{"formula": "Hf₃SnO₈", "sg": "P4̄m2", "xc": "r2SCAN meta-GGA", "volume per atom [Å³ per atom]": 11}
{"formula": "Sr₂BiI", "sg": "Imma", "xc": "DFT (PBEsol)", "volume per atom [Å³ per atom]": 39}
{"formula": "ZnSb₂O₆ (zinc antimonate)", "sg": "C2/m", "xc": "r2SCAN meta-GGA", "volume per atom [Å³ per atom]": 12, "measured": "ZnSb2O6 (P42/mnm): volume = 11.19 Å³/atom (diffraction)"}
{"formula": "Zr₃PbC", "sg": "Cmcm", "xc": "DFT (PBEsol)", "volume per atom [Å³ per atom]": 19}